1. CTe₂ (space group No. 167), pressurized to 1 GPa: r2SCAN+D3(BJ) average volume per atom 31.1 Å^3/atom
2. rock-salt CsH (space group Fm-3m): PET-OMat-S (machine-learned potential) average volume per atom 33.5 Å^3/atom; vs observed: volume = 32.40 Å³/atom (diffraction)
3. α-CO: DD-RSH-CAM calculated energy gap 13.00 eV
4. PdOF₃ (space group No. 12): DFT-LDA average volume per atom 11.9 Å^3/atom
5. HfZr₅Se₆ (space group No. 189): r2SCAN meta-GGA B0 104 GPa
6. Ba₂TiSnO₆ (space group No. 225): r2SCAN meta-GGA average volume per atom 13.4 Å^3/atom
7. CuSbSe (space group No. 31): DFT-LDA (remark: doubtful: it includes the strain energy of another functional's geometry) formation energy -0.09 eV per atom
8. Ru₄Pd₅ (space group No. 139): SevenNet-l3i5 (machine-learned potential) B0 198 GPa
9. montroydite (HgO), uniaxially strained by -2.4% along [010], zero transverse strain: DD-r2SCANH calculated lowest direct band-gap energy E_dir 2.726 eV, median photon energy of the optical transitions 6.932 eV
10. ordered MgSn₀.₅Si₀.₅N₂ (space group No. 121), [001] axis strained uniaxially by +1%: r2SCAN meta-GGA calculated energy gap 1.80 eV
11. MnFeNi₄Ga₂ (space group No. 123), uniaxially strained by +3% along [001], zero transverse strain: HSE06 hybrid DFT (remark: doubtful: it relaxed to a cell whose proportions differ from the given one's by over 8%) DOS within ~0.2 eV of EF 0.222 states/eV per atom, spin polarisation near the Fermi level 9.85 %, largest atomic spin magnetic moment 4.141 μB, strain energy 6.909 meV per atom, axial stress under uniaxial loading (tensile positive) 5.755 GPa
12. PbCd₃SeTe₃ (space group No. 25), biaxial ε∥ = +1%, (001) plane: r2SCAN meta-GGA strain energy 0.565 meV per atom, half-trace of the in-plane stress tensor (compression negative) 0.283 GPa
13. MnPt₂Al (space group No. 65), biaxial ε∥ = +1%, (010) plane: DFT (PBEsol) (remark: not the ground state) half-trace of the in-plane stress tensor (compression negative) 2.236 GPa
14. K₅AgO₂Se (space group No. 123), uniaxially strained by +2% along [001], zero transverse strain: DFT-LDA calculated energy gap 1.40 eV
15. NiAg₂Cu₂Al₅ (space group No. 8): MGGAC calculated energy gap 0.00 eV
16. SnSi₅ (space group No. 156): GFN1-xTB (tight binding) B0 73 GPa